Computed values

Within RPBE, rhombohedral NaLiNb2O6 (space group R3) (+1.6% biaxial strain in the (11-20) plane) is found to have a calculated band gap of 3.10 eV.

Within DFT (r2SCAN), TlF (space group Pm-3m) is found to have a calculated band gap of 1.71 eV.

Within DFT (PBE), tetragonal LaScN2 (space group P4/mmm) (on the lattice of LaLuN2) is found to have a calculated band gap of 0.00 eV.

Within HSE06@PBE, monoclinic MgZn2O3 (space group Cm) is found to have a calculated band gap of 3.39 eV. In experiments on MgZn2O3 (alloy, P63mc), the band gap is 3.99 eV (film, optical transmission).

Within GW (G₀W₀@PBE), rhombohedral In2SeS (space group R3m) is found to have a calculated band gap of 1.14 eV.

trigonal Ti2SSe3 (space group P3m1) (on the lattice of Sn2SSe3) was studied in PBE+D3(BJ), where its calculated band gap equals 0.00 eV.

Within HSE06@PBE, periclase (MgO) (+3% uniaxial strain along [111], other dimensions held) is found to have a calculated band gap of 6.12 eV. As measured, unstrained MgO (cubic, Fm-3m) has a band gap of 7.5 eV.

tetragonal Ba2ScNbO6 (space group P4/mmm) was studied in DFT (PBE), where its calculated band gap equals 0.52 eV.